First-principles data

Calculations on Ag3AuIn2Ga2Te8 in P-4 (temperature: 300) with r2SCAN+rVV10 yield a c-axis lattice thermal conductivity at 300 K from the Boltzmann transport equation with r2SCAN of 0.42 W/(m·K).

With r2SCAN meta-GGA, we obtain for BeH2 in I-42d, #122 (temperature: 300) a c-axis lattice thermal conductivity at 300 K from the Boltzmann transport equation with r2SCAN of 20.89 W/(m·K).

Calculations on BrCs2RbS4SiSr in P21/c, #14 (temperature: 300) with r2SCAN meta-GGA yield a c-axis lattice thermal conductivity at 300 K from the Boltzmann transport equation with r2SCAN of 0.32 W/(m·K).

With r2SCAN meta-GGA, we obtain for Co4CuNb3Sn5Zr2 in I-4m2, #119 (temperature: 300) a c-axis lattice thermal conductivity at 300 K from the Boltzmann transport equation with r2SCAN of 7.70 W/(m·K).

With r2SCAN+rVV10, we obtain for K4Sr28Sn11Bi28 in P23 (temperature: 300) a c-axis lattice thermal conductivity at 300 K from the Boltzmann transport equation with r2SCAN of 0.29 W/(m·K).

Calculations on PtSSi in P213, #198 (temperature: 300) with r2SCAN+rVV10 yield a c-axis lattice thermal conductivity at 300 K from the Boltzmann transport equation with r2SCAN of 45.04 W/(m·K).

Calculations on Be10N2O7 in P3m1, #156 (temperature: 300, grain: 20) with r2SCAN meta-GGA yield a c-axis lattice thermal conductivity at 300 K from the Boltzmann transport equation with r2SCAN of 71.44 W/(m·K).

Calculations on AlTaO4 in I41md (temperature: 300) with r2SCAN meta-GGA yield a c-axis lattice thermal conductivity at 300 K from the Boltzmann transport equation with r2SCAN of 10.58 W/(m·K). Experiment gives AlTaO4 (C2/m) a thermal conductivity of 3.9 W/(m K) (polycrystal, 94.5% dense, 298 K, laser flash with DSC heat capacity).